Computed values

TiSn4O10 (space group P-421m) / HSE06 hybrid DFT / calculated band gap: 3.2 eV
Ba3Cd2P4 (barium cadmium phosphide) (space group C2/m, No. 12) / HSE06 hybrid DFT / calculated band gap: 0.2 eV
ScCo3C (scandium cobalt carbide) (space group Pm-3m, No. 221) / r2SCAN meta-GGA / calculated band gap: 0.0 eV
Rb2BaO2 (rubidium barium oxide) (space group P21/c, No. 14) / HSE06 hybrid DFT / calculated band gap: 2.9 eV
K2PdF4 (potassium palladium fluoride) (space group C2/m, No. 12) / HSE06 hybrid DFT / calculated band gap: 4.3 eV
Mg2HgCdS4 (magnesium mercury cadmium sulfide) (space group I-42m, No. 121) / HSE06 hybrid DFT / calculated band gap: 2.6 eV
Mg14HgCdO16 (magnesium mercury cadmium oxide) (space group P4/mmm, No. 123) / HSE06 hybrid DFT / calculated band gap: 2.9 eV
Nb2Ru3Zn intermetallic (space group P-3m1, No. 164) / r2SCAN meta-GGA / calculated band gap: 0.0 eV
Na2PdSe2 (sodium palladium selenide) (space group Cmc21, No. 36) / r2SCAN meta-GGA / calculated band gap: 0.9 eV
CuScS2 (copper scandium sulfide) (space group P3m1, No. 156) / r2SCANh / calculated band gap: 1.8 eV [observed: band gap = 1.8 eV (optical absorption)]
Zr3AlN (zirconium aluminum nitride) (space group Pm-3m, No. 221) / r2SCAN meta-GGA / calculated band gap: 0.0 eV
AgAuO2 (silver gold oxide) (space group C2/m, No. 12) / an optimally tuned hybrid with spin-orbit coupling / calculated band gap: 2.0 eV
Tb2Rh4Ga3 intermetallic (space group Cmce, No. 64) / r2SCAN meta-GGA (remark: 4f levels left out) / calculated band gap: 0.0 eV
Gd3AlO (gadolinium aluminum oxide) (space group P4/mbm, No. 127) / HSE06 hybrid DFT / calculated band gap: 0.0 eV
K2NaTiOF5 (space group I4, No. 79) / TASK / calculated band gap: 5.2 eV
PtS (platinum sulfide) (space group P42/mmc, No. 131) / HSE06 hybrid DFT / calculated band gap: 1.7 eV [observed: band gap = 0.64 eV (tetragonal, B17, polycrystal, thermal gap, p-type)]